Crystal	Space group	System	Theory	Remark	Result	lab value
Ti₂PdCu	P4/mmm	lattice fixed to that of Sc₂PdCu	DFT-PBEsol	-	N(E) within ~0.2 eV of EF 1.404 states/eV per atom; mean magnitude of the group velocity on the Fermi surface 2.218 10⁵ m/s; spin polarisation near the Fermi level 10.15 %; highest spin moment of any atom 0.417 μB	-
MgCu₂Ga	P4/mmm	shear strain of +2.4% between the [100] and [001] directions	SevenNet-l3i5 (machine-learned potential)	doubtful: it relaxed to a cell whose proportions differ from the given one's by over 8%; without LO-TO splitting	highest Γ-point phonon frequency 301 cm^-1	-
CsSeO₄	P-1	-	DFT (r2SCAN)	-	arithmetic mean of the Voigt and Reuss shear moduli 8.14 GPa; E_Hill 20.62 GPa; VRH Poisson's ratio 0.266; aggregate compressional wave velocity VP 2.572 km s⁻¹; transverse wave speed cT in a polycrystalline solid 1.452 km s⁻¹	-
NbRu	P4/nmm	-	DFT (r2SCAN)	-	N(E) within ~0.2 eV of EF 0.897 states/eV per atom; mean magnitude of the group velocity on the Fermi surface 3.291 10⁵ m/s; unscreened plasma energy averaged over polarisation directions 4.920 eV; intraband plasma frequency ωp (E ∥ ab) 5.474 eV; intraband plasma frequency ωp (E ∥ c) 3.564 eV; ρ × λ (directional average) 9.190 10⁻¹⁶ Ω m²	-
Ti₃STe₅	P3m1	-	r²SCAN+rVV10	-	stiffness matrix element C33 33.82 GPa; stiffness matrix element C44 12.66 GPa; VRH Poisson's ratio 0.230	-
MnCo₂Ni₂	C2/m	-	WC	-	theoretical band-gap energy 0.00 eV	-
Zr3SiSe	Cmcm	+2.4% biaxial strain in the (001) plane	HISS	-	theoretical band-gap energy 0.00 eV	-
ordered In₀.₅Ga₀.₅P₀.₅As₀.₅	Pmm2	-	DFT (r2SCAN)	without LO-TO splitting	highest Γ-point phonon frequency 324 cm^-1	-
Hf2S3Se	Pm	-0.75% biaxial strain in the (100) plane	r²SCAN+D3(BJ)-ATM	-	volume per atom 23.1 Å3/atom	-
Li2ClBr	P-4m2	at 2 GPa	HSE06+BSE	-	exciton binding energy (lowest direct state) 0.768 eV; excitation energy of the lowest-lying bright excitonic state 5.744 eV; index of refraction n at a wavelength of 589 nm accounting for electron-hole attraction 1.842	-
MAX-phase Mo₂GaC	-	-	DFT (r2SCAN)	-	volume per atom 13.2 Å3/atom	-
Ca₃SiO	Imma	-	hybrid DFT (HSE06)	-	volume per atom 20.8 Å3/atom	Ca3SiO (Pnma): volume 20.98 Å³/atom (diffraction)
B19 TiAu	Pmma	-2% biaxial strain in the (100) plane	AM05+SOC	-	N(E) within ~0.2 eV of EF 1.118 states/eV per atom; highest spin moment of any atom 0.370 μB; largest magnitude of the atomic orbital moment μL 0.004 μB	TiAu (Pmma): ordered moment 0.15 μB (for Ti, at 2 K, by neutron diffraction, on a polycrystal)
ordered Cd₀.₇₅Hg₀.₂₅S₀.₅Se₀.₅	R3m	-	DFT (r2SCAN)	-	enthalpy of formation -0.64 eV/atom	-
V₂SiMoC₄	P3m1	-	hybrid DFT (HSE06)	-	theoretical band-gap energy 0.00 eV	-
B5P2AsSb2	C2	-	DFT (r2SCAN)	-	direction-averaged optical dielectric constant 10.19; direction-averaged n(0) 3.193	-
ordered Ta₀.₅Nb₀.₅PtPd₄	C2/m	[100] axis strained by +4.5%, remaining dimensions unchanged	DFT (r2SCAN)	-	N(E) within ~0.4 eV of EF 0.598 states/eV per atom; strain energy Es 25.80 meV/atom; uniaxial stress (tension positive) 11.40 GPa	-
Ga2AlPBi2	Imm2	-	DFT (r2SCAN)	-	N(E) within ~0.2 eV of EF 0.026 states/eV per atom	-
SnMoTe₄	Cm	-	r²SCAN+rVV10	-	theoretical band-gap energy 0.00 eV	-
VPd₂Ni	P4/mmm	lattice fixed to that of VPd₂Au	DFT-PBEsol	-	N(E) within ~0.2 eV of EF 1.524 states/eV per atom; mean magnitude of the group velocity on the Fermi surface 2.673 10⁵ m/s; highest spin moment of any atom 0.076 μB; spin polarisation near the Fermi level -9.15 %	-
K₄Br₂IClF₄	Amm2	-	DFT-PBEsol	-	transverse wave speed cT in a polycrystalline solid 1.370 km s⁻¹; Debye temperature ΘD from the average sound velocity 159.4 K	-
Nb₃W₃Mo₃Mn₂Fe	Imm2	-	DFT (LDA)	-	N(E) within ~0.4 eV of EF 0.745 states/eV per atom; spin polarisation near the Fermi level 13.74 %; highest spin moment of any atom 1.008 μB	-
Ba₃Cd₃SbAs₂H₃	R3	-	DFT (r2SCAN)	-	volume per atom 24.2 Å3/atom	-
KLi6BiO6	R-3m	-	DFT (r2SCAN)	-	volume per atom 10.6 Å3/atom	volume 10.65 Å³/atom (293 K, diffraction)